First-principles data

According to PET-MAD-S 1.6 (machine-learned potential), cubic Mg2Si (uniaxial strain ∥ [111]: -1.6%) has a V/N of 21 Å^3/atom. In experiments on unstrained Mg2Si (Fm-3m), the volume is 21.34 Å³/atom (diffraction).
At the DFT-LDA level, NaNCO (space group R3m) shows a computed smallest direct gap of 4.516 eV.
According to GGA-PBE, RuB2 (space group Pmmn) has a D(E) averaged from about 0.4 eV below to about 0.4 eV above EF of 0.251 states/eV per atom.
According to GGA-PBEsol, zinc-blende InP (space group F-43m) has a V/N of 25 Å^3/atom. In experiments on it, the volume is 25.27 Å³/atom (diffraction).
According to GGA-PBEsol, WC-type VN has a C13 of 144.6 GPa, a C33 of 955.0 GPa, a C44 of 298.9 GPa, a Poisson's ratio (Hill) of 0.192, a vL (polycrystal) of 10.69 km/s and an aggregate shear-wave velocity VS of 6.599 km/s. In experiments on VN (Fm-3m), the Poisson's ratio is 0.256 (film, VRH average of measured elastic constants).
At the r²SCAN level, ordered Zn0.5Hg0.5Se (space group P3m1) (lattice parameters set to CdHgSe2 values) shows a mean NN distance of 2.603 Å and an average distance from the Zn site to its 4 nearest neighbors of 2.607 Å.
According to PET-OMAD-S (machine-learned potential), zinc-blende SiC has an orientation-averaged phonon thermal conductivity at 300 K of 480.3 W/m·K and a κl,avg (300 K, no isotope scattering) of 559.3 W/m·K. Experiment gives it a thermal conductivity of 490 W/(m K) (β (3C), single crystal, 300 K).
At the PET-OMAD-S (machine-learned potential) level, γ-MoC (space group P-6m2) shows a V/N of 10 Å^3/atom.
According to PET-OMAD-S (machine-learned potential), PbAlGeH (space group P3m1) has an enthalpy of formation of 0.1 eV per atom.
At the GGA-PBEsol level, ScAlN2 (space group P3m1) (+2.4% biaxial strain in the (0001) plane) shows a C33 of 96.66 GPa, a C44 of 99.33 GPa, a strain energy of 6.443 meV per atom, a mean biaxial stress (tension positive) of 2.894 GPa, a Poisson's ratio (Hill) of 0.329 and a vL (polycrystal) of 6.723 km/s.
According to GGA-PBEsol, BeCdSSe (space group P3m1) has a me* of 0.15 mₑ.
According to PET-OMAD-S (machine-learned potential), m-HfO2 has a modulus of rigidity (Hill average) of 98.64 GPa, a modulus of elasticity (Hill average) of 252.2 GPa, a Poisson's ratio (Hill) of 0.278, a vL (polycrystal) of 5.588 km/s, an aggregate shear-wave velocity VS of 3.097 km/s and a Debye temperature derived from elastic moduli of 457.3 K. In the lab, it shows a shear modulus of 109.2 GPa (powder, sonic resonance at room temperature), a Young's modulus of 240 GPa (monoclinic, 298 K) and a Debye temperature of 484 K (polycrystal, from elastic constants, from sonic-resonance elastic moduli). In the lab, HfO2 (phase not stated) shows a Poisson's ratio of 0.2.